Compound & Symmetry & Case & Method & Remark & Result & experiment \\
\hline
trigonal ordered Cd$_{0.5}$Zn$_{0.5}$S$_{0.5}$Se$_{0.5}$ & P3m1, no. 156 & - & DFT (PBEsol) & - & harmonic mean of the directional hole effective masses 0.267 m0 & - \\
hexagonal intermetallic SrEuTl$_4$ & P$\bar{6}$m2, no. 187 & 1 + 1 superlattice & DFT (PBEsol) & - & volume 29.5 A^3/atom & - \\
CsNiCl3-type CsCdBr$_3$ & - & - & HSE06@PBE & - & calculated VBM–CBM gap 4.06 eV & optical gap 4.1 eV (experimental value quoted from earlier work) \\
trigonal HfTaNbC$_3$ (hafnium tantalum niobium carbide) & P3m1, no. 156 & - & DFT (PBE) & doubtful: it includes the strain energy of another functional's geometry & E$_{form}$ -0.79 eV atom⁻¹ & - \\
hexagonal TiMoSiGe & P$\bar{6}$m2, no. 187 & 2 + 2 superlattice & DFT (PBE) & - & volume 15.6 A^3/atom & - \\
BN & - & sheet, two layers, turned 180°, N over a hollow & PBE+D2 & - & interlayer binding energy of the bilayer 0.396 J/m^2 & - \\
rhombohedral ordered Ba$_{0.5}$Sr$_{0.5}$CaNCl & R3m, no. 160 & 1 + 1 superlattice & DFT (PBE) & - & ε$_s$ 18.1 & - \\
CuPt & P4/mmm & 3 + 3 superlattice & PET-MAD-S 1.6 (machine-learned potential) & - & volume 13.5 A^3/atom & - \\
orthorhombic ordered Cd$_{0.5}$Hg$_{0.5}$As$_2$ & P222$_1$, no. 17 & 2 + 2 superlattice & DFT (PBEsol) & - & calculated VBM–CBM gap 0.00 eV & - \\
NaNbO3 & R3c & - & HSE06@PBE & - & calculated VBM–CBM gap 4.69 eV & NaNbO3 (Pbcm): band gap 3.78 eV (295 K, spectroscopic ellipsometry) \\
trigonal FeNiSeTe & P3m1, no. 156 & 1 + 1 superlattice & PET-OMat-S (machine-learned potential) & - & volume 17.7 A^3/atom & - \\
orthorhombic ordered Al$_{0.5}$Ga$_{0.5}$P$_{0.5}$As$_{0.5}$ & Pmm2, no. 25 & 3 + 3 superlattice & DFT (LDA) & - & volume 21.2 A^3/atom & - \\
trigonal ordered Hg$_{0.5}$Zn$_{0.5}$Se$_{0.5}$Te$_{0.25}$S$_{0.25}$ & P3m1, no. 156 & 2 + 2 superlattice & DFT (PBEsol) & - & E$_{form}$ -0.36 eV atom⁻¹ & - \\
trigonal ordered In$_{0.5}$Ga$_{0.5}$Sb & P3m1, no. 156 & 1 + 1 superlattice & DFT (PBEsol) & - & G$_{VRH}$ 23.76 GPa; modulus of elasticity (Hill average) 60.80 GPa; largest normal-mode wavenumber at the simulation cell's Brillouin-zone center 204.9 cm-1; Hill-averaged Poisson ratio 0.280; Vickers hardness H$_V$ from an empirical formula 3.587 GPa; longitudinal sound velocity v$_l$ (polycrystalline) 3.714 km s⁻¹ & - \\
hexagonal intermetallic PtAu & P$\bar{6}$m2, no. 187 & - & DFT (LDA) & - & volume 15.8 A^3/atom & - \\
PdBr2 & C2/c & - & DFT (LDA) & - & E$_{form}$ -0.56 eV atom⁻¹ & PdBr2 (P21/c): formation enthalpy -104.2 kJ/mol, or -0.36 eV/atom (298 K) \\
orthorhombic intermetallic La$_3$Lu & Imm2, no. 44 & - & MACE-MPA-0 (machine-learned potential) & - & G$_{VRH}$ 12.39 GPa; modulus of elasticity (Hill average) 32.88 GPa; largest normal-mode wavenumber at the simulation cell's Brillouin-zone center 76.51 cm-1; Hill-averaged Poisson ratio 0.327; longitudinal sound velocity v$_l$ (polycrystalline) 2.622 km s⁻¹; shear sound speed (polycrystalline) 1.330 km s⁻¹ & - \\
monoclinic CuAgAl$_2$Se$_4$ (copper silver aluminum selenide) & Pc, no. 7 & 2 + 2 superlattice & DFT (LDA) & - & average electron effective mass 0.10 m0 & - \\
monoclinic ZrSnS$_4$ (zirconium tin sulfide) & P2/m, no. 10 & - & PBE+D3(BJ) & - & E$_{form}$ -1.03 eV atom⁻¹ & - \\
ZnCdHg2S4 & Pm & 1 + 1 superlattice & DFT (PBEsol) & - & E$_{form}$ -0.43 eV atom⁻¹ & - \\
orthorhombic ordered Cd$_{0.5}$Hg$_{0.5}$S & Pmn2$_1$, no. 31 & - & PW91 & - & volume 26.6 A^3/atom & - \\
tetragonal intermetallic AgNi$_2$In & P4/mmm, no. 123 & - & DFT (PBE) & - & theoretical density 9.513 g/cm³; nearest-neighbor distance averaged over all atoms 2.712 Å; lattice constant a 4.066 Å; cell length c 3.591 Å; average distance from Ni to its 12 nearest neighbors 2.767 Å & - \\
monoclinic SnPbSTe & Pm, no. 6 & 2 + 2 superlattice & MACE-MPA-0 (machine-learned potential) & - & E$_{form}$ -0.39 eV atom⁻¹ & - \\
MoTe$_2$ (molybdenum telluride) & - & two-dimensional structure & DFT (r2SCAN) & - & conduction band minimum below the vacuum level 3.83 eV & - \\